When TiO2 (anatase, I41/amd) is measured, the smallest direct gap is 3.98 eV (experiment quoted from earlier work). HSE predicts that TiO2 (P6222) has a calculated lowest direct band-gap energy E$_{dir}$ of 5.128 eV.